Q: What does HSE03 give for B1 SrTe?
A: The calculated smallest direct gap is 3.033 eV.
In the lab, SrTe (Fm-3m) shows a smallest direct gap of 3.6 eV (optical spectroscopy).

Task: estimate the GW (G0W0@PBE) result for GeSc2Se2Te2 (space group Imm2) (remark: doubtful: the step to a band edge, which was taken from another method's bands, may not hold here).
Answer: calculated smallest direct gap 1.129 eV

Q: What does HSE06@PBE give for AlGa3N4 (space group Pm) (pressure: 10 GPa)?
A: The calculated smallest direct gap is 4.142 eV.
Measurements on AlGa3N4 (alloy, P63mc) find a band gap of 3.95 eV (film, 106 nm, 300 K, spectroscopic ellipsometry).

Q: What does HSE06@PBE give for Cd3MgO4 (space group P3m1) (+1% [0001] uniaxial strain)?
A: The calculated smallest direct gap is 1.429 eV.

Task: estimate the HSE06@PBE result for Mg3CdO4 (space group Pm-3m) (+2% biaxial strain in the (001) plane).
Answer: calculated smallest direct gap 4.511 eV

Q: What does HSE06@PBE give for ZrMoO5 (space group I4mm)?
A: The calculated smallest direct gap is 2.662 eV.

Q: What does revTPSS give for Al3AsPSb (space group P3m1)?
A: The calculated smallest direct gap is 0.866 eV.

Q: What does PBE0@PBE give for AsClO4Y4 (space group P2/m)?
A: The calculated smallest direct gap is 2.669 eV.

Q: What does DFT-PBE give for CdSe4Y2 (space group P3m1) (pressure: 1 GPa)?
A: The calculated smallest direct gap is 0.592 eV.

Task: estimate the DFT-PBEsol result for CdO2Zn (space group Cm) (under biaxial strain of -3% in the (001) plane, other dimensions fixed) (remark: doubtful: this method may have relaxed the cell to another structure than the given one).
Answer: calculated smallest direct gap 0.159 eV

Task: estimate the GW (G0W0@LDA) result for wurtzite CuCl (space group P63mc) (+1% biaxial strain in the (0001) plane).
Answer: calculated smallest direct gap 1.546 eV
When unstrained CuCl (F-43m) is measured, the band gap is 3.4 eV (0 K).

Q: What does HSE06@PBE give for BH8O7Rb (space group P-1)?
A: The calculated smallest direct gap is 6.180 eV.

Q: What does B3LYP give for As2Zn3 (space group Ia-3) ((001) plane strained biaxially by +1%) (remark: doubtful: the step to a band edge, which was taken from another method's bands, may not hold here)?
A: The calculated smallest direct gap is 1.146 eV.
Experiment gives unstrained As2Zn3 (I41/acd) a band gap of 1.0 eV.

Q: What does hybrid DFT (HSE06) give for MgO8W2Zn (space group P2) (under biaxial strain of +3% in the (001) plane, other dimensions fixed)?
A: The calculated smallest direct gap is 4.355 eV.

Q: What does GW (G0W0@PBE) give for GaAlSeS (space group P3m1)?
A: The calculated smallest direct gap is 2.770 eV.

Task: estimate the HSE06@PBE result for O6SiSnZn2 (space group R3) (under biaxial strain of +3% in the (0001) plane, other dimensions fixed).
Answer: calculated smallest direct gap 3.458 eV

Task: estimate the DFT-PBEsol result for CdTe2Zn (space group Cm) ((001) plane strained biaxially by +1.5%).
Answer: calculated smallest direct gap 0.832 eV

Task: estimate the GW (G0W0@PBE) result for wurtzite SZn ((0001) plane strained biaxially by +2.4%).
Answer: calculated smallest direct gap 2.997 eV
In experiments on unstrained SZn (2H, P63mc), the band gap is 3.91 eV (2 K, gap at Gamma).

Task: estimate the WC result for C4Cs4PdPt (space group P-3m1).
Answer: calculated smallest direct gap 1.560 eV

Task: estimate the PBE0@PBE result for Cs3NbO8 (space group I-42m).
Answer: calculated smallest direct gap 6.080 eV

Q: What does vdW-DF-cx give for AlAu2BiO4 (space group P-3m1)?
A: The calculated smallest direct gap is 1.051 eV.

Q: What does WC give for HfO6Sc2Sr (space group R32)?
A: The calculated smallest direct gap is 2.845 eV.

Task: estimate the GW (G0W0@PBE) result for InN2Sc (space group P-4m2) ((001) plane strained biaxially by +1%).
Answer: calculated smallest direct gap 2.715 eV

Q: What does HSE06@PBE give for ideal beta-cristobalite GeO2 (space group Fd-3m)?
A: The calculated smallest direct gap is 4.652 eV.
Experimentally, GeO2 (rutile, P42/mnm) has a band gap of 4.68 eV.

Task: estimate the PBE0@PBE result for GaAlSb2 (space group Cm) (-0.8% uniaxial strain along [001]).
Answer: calculated smallest direct gap 1.504 eV

Task: estimate the HSE06@PBE result for Cd3Se2Te4Zn3 (space group P3m1) (+1% [1-100] uniaxial strain).
Answer: calculated smallest direct gap 0.828 eV

Q: What does revPBE+D3 give for hexagonal Cl3La?
A: The calculated smallest direct gap is 3.823 eV.
In experiments on it, the band gap is 7.0 eV.

Task: estimate the DFT (LDA) result for Cd4HfO8Sn (space group P2/m).
Answer: calculated smallest direct gap 0.904 eV

Q: What does HSE06@PBE give for Br2CdO2Zr (space group P4mm) (pressure: 2 GPa)?
A: The calculated smallest direct gap is 2.905 eV.

Q: What does HSE06@PBE give for BaCaHfZrO6 (space group Pmmm)?
A: The calculated smallest direct gap is 5.336 eV.

Task: estimate the HSE06@PBE result for La3NbO7 (space group Cmcm).
Answer: calculated smallest direct gap 4.842 eV

Q: What does hybrid DFT (HSE06) give for HfTi3O8 (space group C222)?
A: The calculated smallest direct gap is 3.831 eV.